Computed values

Experimentally, La2Zr2O7 (Fd-3m) has a = 10.786 Å (pyrochlore, single crystal, X-ray diffraction). With PBEsol, we obtain for La2Zr2O7 pyrochlore a cell length a of 10.74 Å.
With HSE06, we obtain for Cd3ZnS3Se in Cm, #8 a cell length a of 15.30 Å, a cell parameter along the b axis of 4.112 Å, a c lattice constant of 7.150 Å, a ρ_calc of 4.822 g cm⁻³, a mean nearest-neighbour (NN) spacing of 2.469 Å and an angle between the a and c axes of the conventional cell of 117.8 °.
With r2SCAN, we obtain for Pt3Sn2 in Cmcm, #63 a cell length a of 3.845 Å, a cell parameter along the b axis of 12.60 Å and a c lattice constant of 7.803 Å.
Calculations on a Gd dopant on an Y site (GdY) (6-fold site) in Y3InN2 in P6_3/mmc, #194 (site fraction 1/18) with PBEsol yield a cell length a of 3.471 Å, a c lattice constant of 21.29 Å, an average nearest-neighbor distance at the 6-coordinate dopant site of 2.489 Å and an atomic volume change ΔΩ/Ω0 of 0.242 %.
With PBEsol, we obtain for a Cu dopant on a Co site (CuCo) (site 7 of 7) in IrRh6Co7 in P3m1, #156 (x_Cu = 4.76%) a cell length a of 2.619 Å, a c lattice constant of 28.93 Å, an average nearest-neighbor distance at the 12-coordinate dopant site of 2.570 Å and an atomic volume change ΔΩ/Ω0 of 0.235 %.
With r2SCAN, we obtain for a Ti dopant on a Cu site (TiCu) in delafossite LaCuO2 in R-3m, #166 (site fraction 1/8) a cell length a of 3.855 Å, a c lattice constant of 17.01 Å, an average nearest-neighbor distance at the 2-coordinate dopant site of 1.895 Å and an atomic volume change ΔΩ/Ω0 of 0.825 %.
With r2SCAN, we obtain for Ga8P2As3Sb3 in Pm a cell length a of 8.210 Å, a cell parameter along the b axis of 4.097 Å and a c lattice constant of 11.56 Å.
Calculations on a H dopant on an O site (HO) in double perovskite Sr2AlNbO6 (site fraction 1/24) with r2SCAN yield a cell length a of 7.793 Å, an average nearest-neighbor distance at the 2-coordinate dopant site of 2.017 Å and an atomic volume change ΔΩ/Ω0 of 0.217 %.
With r2SCAN, we obtain for Ba2Pd6AlAs in R-3m a cell length a of 6.684 Å and a c lattice constant of 17.03 Å.
Calculations on a B dopant on a C site (BC) (site 1 of 6) in TiMoSiC3 in P3m1, #156 (site fraction 1/18) with r2SCAN yield a cell length a of 3.267 Å, a c lattice constant of 15.84 Å, an average nearest-neighbor distance at the 4-coordinate dopant site of 2.043 Å and an atomic volume change ΔΩ/Ω0 of 0.848 %.
With r2SCAN, we obtain for MgHfFe4 in F-43m, #216 a cell length a of 6.980 Å.
Calculations on a Sn dopant on an As site (SnAs) in filled skutterudite LaRu4As12 (site fraction 1/24) with r2SCAN yield a cell length a of 8.584 Å, an average nearest-neighbor distance at the 4-coordinate dopant site of 2.642 Å and an atomic volume change ΔΩ/Ω0 of 1.377 %.
Calculations on a Cu dopant on a Pb site (CuPb) (site 1 of 2) in Pb2ZrNbO6 in R3m, #160 (site fraction 1/8) with r2SCAN yield a cell length a of 5.803 Å, a c lattice constant of 14.39 Å, an average nearest-neighbor distance at the 3-coordinate dopant site of 2.168 Å and an atomic volume change ΔΩ/Ω0 of -0.676 %.
Calculations on O substituting for N (site 2 of 7) in YSc5AlN7 in Cm (1 in 14) with r2SCAN yield a cell length a of 13.81 Å, a cell parameter along the b axis of 3.196 Å, a c lattice constant of 7.810 Å, an average nearest-neighbor distance at the 6-coordinate dopant site of 2.294 Å and an atomic volume change ΔΩ/Ω0 of -0.271 %.
Calculations on Rh substituting for Mg in wolframite-type MgWO4 in P2/c (1 in 4) with r2SCAN yield a cell length a of 4.683 Å, a cell parameter along the b axis of 5.724 Å, a c lattice constant of 4.932 Å, an average nearest-neighbor distance at the 6-coordinate dopant site of 2.105 Å and an atomic volume change ΔΩ/Ω0 of 0.809 %.
Calculations on Ag2Sn3Se8 in C2/m, #12 with PBEsol yield a cell length a of 12.67 Å, a cell parameter along the b axis of 7.565 Å and a c lattice constant of 6.930 Å.
With r2SCAN, we obtain for a Zn dopant on a Cu site (ZnCu) in CuAlS2 in P-4m2, #115 (site fraction 1/16) a cell length a of 3.716 Å, a c lattice constant of 5.331 Å, an average nearest-neighbor distance at the 4-coordinate dopant site of 2.327 Å and an atomic volume change ΔΩ/Ω0 of 0.461 %.
With r2SCAN, we obtain for HgSbTeI in Cm, #8 a cell length a of 12.24 Å, a cell parameter along the b axis of 4.285 Å and a c lattice constant of 5.611 Å.
With r2SCAN, we obtain for a Pb dopant on a Sn site (PbSn) in Zn2SnGeAs4 in I-4, #82 (site fraction 1/5) a cell length a of 5.774 Å, a c lattice constant of 11.52 Å, an average nearest-neighbor distance at the 4-coordinate dopant site of 2.690 Å and an atomic volume change ΔΩ/Ω0 of 0.524 %.
As measured, ZnSiAs2 (I-42d) has a = 5.61, c = 10.88 Å (chalcopyrite, 298 K). Calculations on chalcopyrite ZnSiAs2 in I-42d with r2SCAN yield a cell length a of 5.606 Å and a c lattice constant of 10.92 Å.
With r2SCAN, we obtain for a substitutional Al dopant (AlSn) in α-Sn in Fd-3m, #227 (x_Al = 12.5%) a cell length a of 6.476 Å, an average nearest-neighbor distance at the 4-coordinate dopant site of 2.701 Å and an atomic volume change ΔΩ/Ω0 of -4.085 %.
Calculations on La substituting for Y in Mg2YPd4Al in R-3m (1 in 4) with r2SCAN yield a cell length a of 4.536 Å, a c lattice constant of 23.22 Å, an average nearest-neighbor distance at the 14-coordinate dopant site of 3.165 Å and an atomic volume change ΔΩ/Ω0 of 1.929 %.
In experiments on H2MnOCl2 (Pnma), a = 9.034, b = 3.687, c = 11.536 Å (298 K, diffraction, on the paper's own axes). With r2SCAN, we obtain for H2MnOCl2 in Pnma, #62 a cell length a of 9.012 Å, a cell parameter along the b axis of 3.688 Å and a c lattice constant of 11.51 Å.
With PBEsol, we obtain for RbHg2InTe4 in I222 a cell length a of 7.323 Å, a cell parameter along the b axis of 8.790 Å and a c lattice constant of 9.228 Å.